First-principles data

TaNbTi (Imma) | DFT-r2SCAN | elastic Debye temperature θD: 254.7 K; vs lab value: TaNbTi (alloy, Im-3m): Debye temperature 222 K (calorimetric, T³ term of normal-state heat capacity)
AuPtW (I4mm, No. 107) | DFT-PBEsol | B0: 250 GPa
SiSeSF5 (Cm) | MS-B86bl (remark: doubtful: it includes the strain energy of another functional's geometry) | formation energy from the elements: -1.89 eV per atom
AgSbSe (C2/m, No. 12) | PET-OMat-S (machine-learned potential) (remark: without LO-TO splitting) | highest-frequency Γ mode without LO–TO splitting: 178 cm^-1
Sn₂Al₃RuTi₃ (P6̄2m, No. 189) | optB88-vdW | theoretical Eg: 0.00 eV
HgZnNi₂Pt₈ (I4/mmm, No. 139) | DFT-r2SCAN | formation energy from the elements: -0.15 eV per atom
fergusonite lutetium niobate, +2% (001) biaxial strain | PET-MAD-S 1.6 (machine-learned potential) | strain energy: 6.121 meV/atom | average in-plane stress (tensile positive): 3.798 GPa
ScSbO₄ (C2/m, No. 12) | r2SCANh+SOC | theoretical minimum vertical band gap: 4.954 eV
AlIn₃N₂As₂ (C2, No. 5) | HSEsol+SOC | theoretical minimum vertical band gap: 0.760 eV
PbCdCu₂S₂Se₂ (C2, No. 5), under +3.6% shear between [010] and [100] | DFT (LDA) | N(E) within ~0.2 eV of EF: 0.255 states/eV per atom
Ba4Mg2PdAuSn4 (Imm2) | DFT-PBEsol | formation energy from the elements: -0.59 eV per atom
GaZnCsF₆ (P312, No. 149) | DFT-HSE06 | conduction-band effective mass: 0.54 mₑ